DFT results

crystal, symmetry, case, experimental value, functional, remark, result
Na₂O₃S, P2₁/c, -, -, r2SCAN meta-GGA, -, CBM effective mass 1.98 m_e
Au₆CrPd, C2/m, -, -, SevenNet-l3i5 (machine-learned potential), -, bulk modulus 139 GPa
AlB₄P₂Sb₃, Fmm2, -, -, DFT-LDA, -, "near-Fermi-level density of states (DOS, window half-width ≈ 0.2 eV) 0.283 states/eV per atom"
C₄H₆N₄O₃Se₂, P1̄, -, -, HISS, -, calculated E_g 4.6 eV
FeGePb, Ima2, -, -, PBEsol+DMFT, -, max. long-lived d moment (PM state) 1.785 μ_B; maximum instantaneous local moment of a d shell 2.328 μ_B; quasiparticle mass enhancement 1/Z 4.636
B₃N₄Sb, Cm, same cell size and shape as AlB₃N₄, -, GFN1-xTB (tight binding), doubtful: it relaxed to a cell whose proportions differ from the given one's by over 8%, CBM effective mass 1.20 m_e
B₂In₂Ru₃, Cmmm, -, -, HSE06 hybrid DFT, -, lowest zone-center optical phonon frequency (negative if imaginary) -39.22 1/cm
1T-MoS₂, -, -, -, DFT-LDA, -, calculated E_g 0.0 eV
InN₄ScY₂, Pmm2, -, -, HSE06 hybrid DFT, -, volume 13 A^3/atom
Ga₂Lu₂PdPt₃, P3m1, -, -, DFT-LDA, -, heat of formation -1.0 eV/atom
CuOZn₃, Pm3̄m, -, -, DFT (PBEsol), -, "VRH Poisson's ratio 0.413; speed of sound (longitudinal, polycrystalline) 4.390 km s⁻¹; transverse sound velocity v_t of the polycrystalline aggregate 1.687 km s⁻¹; Debye temperature derived from elastic moduli 239.7 K"
Se₂Sn, Pbcn, -, Se2Sn (P-3m1): volume 25.74 Å³/atom (diffraction), DFT (PBEsol), -, volume 28 A^3/atom
monoclinic NbTe₂, -, -, volume 26.20 Å³/atom (diffraction), DFT (PBEsol), -, volume 25 A^3/atom
CoFe₉MnPt, I4/mmm, "I4/mmm ordering, 100% unlike pairs", -, DFT (PBEsol), -, "near-Fermi-level density of states (DOS, window half-width ≈ 0.4 eV) 1.006 states/eV per atom; spin polarization near the Fermi level 8.89 %; highest spin moment of any atom 2.548 μ_B; total energy with respect to the P4mm-ordered phase 2.639 meV/atom"
AuCu5, Pmmn, -1.5% uniaxial strain along [001], -, EAM (force field), -, strain energy per atom 1.418 meV/atom; uniaxial stress (tension positive) -2.496 GPa
KMnVF6, P312, -, -, r2SCAN meta-GGA, -, heat of formation -3.1 eV/atom
Ag₂Sn₂Sr, P4/nmm, -, Ag2Sn2Sr (I4/mmm): volume 25.58 Å³/atom (diffraction), r2SCAN meta-GGA, -, volume 26 A^3/atom
Ge₂SSeY₄, R3m, -, -, SevenNet-0 (machine-learned potential), -, "c44 36.01 GPa; VRH Poisson's ratio 0.349; speed of sound (longitudinal, polycrystalline) 4.362 km s⁻¹; transverse sound velocity v_t of the polycrystalline aggregate 2.100 km s⁻¹; Debye temperature derived from elastic moduli 242.6 K"
C₄Ta₃V, Pm3̄m, uniaxial strain ε = +0.8% along [001], -, r2SCAN meta-GGA, -, volume 11 A^3/atom
MgO₃Sn, R32, -, -, r2SCAN meta-GGA, doubtful: it includes the strain energy of another functional's geometry, heat of formation -2.3 eV/atom
BaCdPd₂, Pmmn, -, -, DFT (PBEsol), -, volume 25 A^3/atom
AsFO, P2₁, biaxially strained by -1% in the (010) plane, -, rev-vdW-DF2, -, length of lattice vector a 3.962 angstrom; unit-cell edge length b 4.432 angstrom; lattice parameter c 5.576 angstrom; density 3.747 g/cm^3; average nearest-neighbor distance 1.816 angstrom; smallest first-neighbour distance of fluorine 1.827 angstrom
Cu₂Fe₃Ir₃, Cmmm, biaxially strained by -2.4% in the (001) plane, -, DFT (PBEsol), -, longest Cu–X distance (X = first-shell neighbor) 2.651 angstrom; strain perpendicular to the (001) plane 2.731 %
Sr3LaTa2Fe2O12, P1, no spin, -, BEEF-vdW, -, "near-Fermi-level density of states (DOS, window half-width ≈ 0.4 eV) 0.537 states/eV per atom"